TeO3 (space group R-3c), B substituting for Te, 1 in 8 by GGA-PBEsol (remark: doubtful) => theoretical largest spacing between adjacent energy levels near the Fermi level 0.350 eV [experiment: undoped TeO3 (R-3c): band gap 3.1 eV (reanalysis of a published diffuse reflectance spectrum)]
Rb3PtH5 (space group P4/mbm), Au substitutional on Pt, 1 in 4 by vdW-DF-cx => theoretical largest spacing between adjacent energy levels near the Fermi level 2.259 eV, theoretical HOMO-LUMO gap 0.140 eV
Ge8SSe7 (space group Cm) by HSE => theoretical largest spacing between adjacent energy levels near the Fermi level 1.401 eV, theoretical HOMO-LUMO gap 1.401 eV
Ti5Pt3Ni2Ge5 (space group C2), Ga substitutional on Ge (site 1 of 3), 1 in 10 by WC => theoretical largest spacing between adjacent energy levels near the Fermi level 0.665 eV, theoretical HOMO-LUMO gap 0.000 eV
In5GaP4As2 (space group P-4m2), S substituting for P (next to 4 In), 1 in 8 by HSE => theoretical largest spacing between adjacent energy levels near the Fermi level 0.725 eV, theoretical HOMO-LUMO gap 0.000 eV
beta-KP2BiSe6 by HSE => theoretical largest spacing between adjacent energy levels near the Fermi level 2.654 eV, theoretical HOMO-LUMO gap 2.654 eV
HfZrSn2S8 (space group I-4m2), neutral Hf on the Sn site (site 1 of 2), 24-atom cell by r²SCAN => theoretical largest spacing between adjacent energy levels near the Fermi level 1.686 eV, theoretical HOMO-LUMO gap 1.686 eV
CdZn5S6 (space group R3), Cl substitutional on S (site 4 of 4), 1 in 12 by LDA => theoretical largest spacing between adjacent energy levels near the Fermi level 1.479 eV, theoretical HOMO-LUMO gap 0.000 eV
BaSr2S3 (space group P-3m1), neutral Ba on the Sr site, 24-atom cell by DD-r2SCANH => theoretical largest spacing between adjacent energy levels near the Fermi level 3.978 eV, theoretical HOMO-LUMO gap 3.978 eV
K2SnSeTe (space group P21/m) by AK13 => theoretical largest spacing between adjacent energy levels near the Fermi level 1.450 eV, theoretical HOMO-LUMO gap 1.450 eV
K3H2F (space group I4/mmm) by HSE => theoretical largest spacing between adjacent energy levels near the Fermi level 5.088 eV, theoretical HOMO-LUMO gap 5.088 eV
ScZnRhO4 (space group Imma), neutral Zn-on-Sc antisite, 28-atom cell by r²SCAN => theoretical largest spacing between adjacent energy levels near the Fermi level 1.196 eV, theoretical HOMO-LUMO gap 0.000 eV
Ga6P5Sb (space group Cm) by LDA => theoretical largest spacing between adjacent energy levels near the Fermi level 0.438 eV, theoretical HOMO-LUMO gap 0.438 eV
Mg2Al2S2Se3, neutral vacant Se site (3-fold site) in a sheet, 36-atom cell by HISS => theoretical largest spacing between adjacent energy levels near the Fermi level 1.264 eV, theoretical HOMO-LUMO gap 1.264 eV
B3P2As (space group P3m1) by evGW0@r2SCAN => theoretical largest spacing between adjacent energy levels near the Fermi level 1.720 eV, theoretical HOMO-LUMO gap 1.720 eV
CdHg2ZnS4 (space group R3m), neutral vacant S site (next to 3 Cd and 1 Hg), 32-atom cell by HSE => theoretical largest spacing between adjacent energy levels near the Fermi level 1.634 eV, theoretical HOMO-LUMO gap 1.634 eV